Calculated properties

When Bi2ZnB2O7 (Pba2) is measured, a = 10.823, b = 11.016, c = 4.884 Å (293 K, diffraction, on the paper's own axes). When bismuth zinc oxyborate (Bi2ZnB2O7) in Pba2 is calculated with r²SCAN0, the lattice parameter a is 10.777 Å, the b-axis length is 10.994 Å and the c is 4.867 Å. When spinel Yb2CdS4 is calculated with PBE+D3, the ΔHf is -1.42 eV/atom. We ran optB88-vdW on perovskite potassium zinc fluoride in Pm-3m and found that its ΔHf is -2.77 eV/atom. Experimentally, LiInS2 (Pna21) has a = 6.887, b = 8.05, c = 6.474 Å (diffraction, on the paper's own axes). When beta-NaFeO2-type lithium thioindate is calculated with revPBE+D3, the lattice parameter a is 6.844 Å, the b-axis length is 7.924 Å and the c is 6.445 Å. We ran rev-vdW-DF2 on EuCdGeSe4 in Ama2 and found that its spin magnetic moment of Eu is 6.75 μB. Experimentally, Fe2As (P4/nmm) has an ordered moment of 1.28 μB (Cu2Sb type, for Fe, site M(I)). When diiron arsenide (Fe2As) in P4/nmm is calculated with r²SCAN+rVV10, the spin magnetic moment of Fe is 2.91 μB. We ran B3LYP on YNiAl intermetallic in P-62m and found that its cell volume per atom is 18.6 Å^3/atom. As measured, Mn3Sn (P63/mmc) has a bulk modulus of 64.5 GPa (hexagonal kagome, antiferromagnetic, single crystal, 300 K, resonant ultrasound spectroscopy). When Mn3Sn intermetallic in P63/mmc is calculated with HSEsol, the bulk modulus B0 is 71 GPa. Measurements on HgIn2Te4 (I-4) find a band gap of 0.86 eV. When defect chalcopyrite HgIn2Te4 in I-4 (on the r2SCAN+rVV10 structure) is calculated with evGW0, the theoretical min. direct gap is 1.52 eV. We ran r²SCAN0 on rock-salt cobalt(II) oxide and found that its theoretical band gap Eg is 4.82 eV. We ran optB86b-vdW on Cs2CuCl4 in Pnma and found that its rigidity modulus μ of the isotropic aggregate is 5.47 GPa, its polycrystalline elastic modulus E is 14.7 GPa, its isotropic transverse contraction ratio is 0.343, its C11 is 27.8 GPa, its C12 is 6.9 GPa and its C13 is 12.3 GPa. When KV2O4(IO3)3 in Ima2 is calculated with LDA, the ΔHf is -1.49 eV/atom.